r²SCAN gives monoclinic Cu₃AuAg₆ intermetallic (space group C2) a heat of formation of 0.07 eV atom⁻¹.
PET-OMat-S (machine-learned potential) predicts that tetragonal BaPt₄In₆ intermetallic (space group I-42m) has a heat of formation of -0.56 eV atom⁻¹.
HSE predicts that orthorhombic Ga₄In₈P₃Sb₉ (space group Fmm2) (remark: doubtful: it includes the strain energy of another functional's geometry) has a heat of formation of -0.23 eV atom⁻¹.
r2SCAN+rVV10 gives AlB2-type B₂Cr (remark: doubtful: it includes the strain energy of another functional's geometry) a heat of formation of -0.32 eV atom⁻¹. Experiment gives it a formation enthalpy of -31 kcal/mol (C32, hexagonal).
GGA-PBEsol gives cubic Al₄N₃P (space group Pm-3m) a heat of formation of -0.60 eV atom⁻¹.
optB88-vdW gives orthorhombic Al₄CO₄ (space group Cmc2₁) (remark: doubtful: it includes the strain energy of another functional's geometry) a heat of formation of -2.50 eV atom⁻¹. When Al4CO4 (Cmc21) is measured, the formation enthalpy is -2303 kJ/mol, or -2.652 eV/atom (powder, 298.15 K, vapour pressure measurements).
TM predicts that a freestanding sheet of monoclinic PdSnSe₄ (palladium tin selenide) (space group P2/m) (1-layer) (remark: doubtful: it includes the strain energy of another functional's geometry) has a heat of formation of -0.31 eV atom⁻¹.
BEEF-vdW gives orthorhombic ordered FeGa₀.₂₅Al₀.₇₅ (space group Pmmm) (remark: doubtful: it includes the strain energy of another functional's geometry) a heat of formation of -0.25 eV atom⁻¹.
BLYP+D3 predicts that monoclinic CdHg₄S₂Se₃ (space group Cm) (remark: doubtful: it includes the strain energy of another functional's geometry) has a heat of formation of -0.47 eV atom⁻¹.
GGA-PBEsol gives monoclinic CaIn₃Bi₂ intermetallic (space group C2/c) a heat of formation of -0.25 eV atom⁻¹.
TM predicts that monoclinic Pd₄CuAgSn₈ intermetallic (space group C2/m) (remark: doubtful: it includes the strain energy of another functional's geometry) has a heat of formation of -0.35 eV atom⁻¹.
SevenNet-0 (machine-learned potential) predicts that orthorhombic Ni₁₀S₃SeSi₂ (space group Amm2) (remark: doubtful: it includes the strain energy of another functional's geometry) has a heat of formation of -0.41 eV atom⁻¹.